DFT results

r²SCAN predicts that spinel cadmium aluminum oxide has a bulk elastic modulus of 197 GPa.
rVV10 predicts that OsTlOCl4 in C2/m has a bulk elastic modulus of 38 GPa.
EAM (force field) predicts that ZrTaNi4 in F-43m has a bulk elastic modulus of 157 GPa.
PET-MAD-S 1.6 (machine-learned potential) gives In2Cd2AgNaS6 in Pm a bulk elastic modulus of 49 GPa.
AM05 gives FeMgRb2H6 in P-3m1 a bulk elastic modulus of 22 GPa.
GGA-PBEsol predicts that TiPtAuCu in I-4m2 has a bulk elastic modulus of 204 GPa.
r²SCAN gives PdNiCs2C4N4Br2 in I4/mmm a bulk elastic modulus of 34 GPa.
GGA-PBEsol gives GaVO4 (gallium orthovanadate) in Cmcm a bulk elastic modulus of 104 GPa.
GGA-PBEsol gives Zn5Pd6Hf in Cmmm a bulk elastic modulus of 167 GPa.
SevenNet-0 (machine-learned potential) gives GaZn2AgS2Se2 in Cm a bulk elastic modulus of 54 GPa.
HSE gives BeSiP2 in I-42d a bulk elastic modulus of 101 GPa.
r²SCAN gives MoP (molybdenum monophosphide) in Pnma a bulk elastic modulus of 202 GPa. Measurements on MoP (WC-type hexagonal, P-6m2) find a bulk modulus of 213 GPa (powder, 300 K, high-pressure synchrotron XRD).
HSE predicts that CaSr4Ba in Amm2 has a bulk elastic modulus of 11 GPa.
PET-MAD-S 1.6 (machine-learned potential) gives HfTlSe2Cl in P21/m a bulk elastic modulus of 29 GPa.
GGA-PBEsol gives Lu2BaO4 in Fd-3m a bulk elastic modulus of 119 GPa.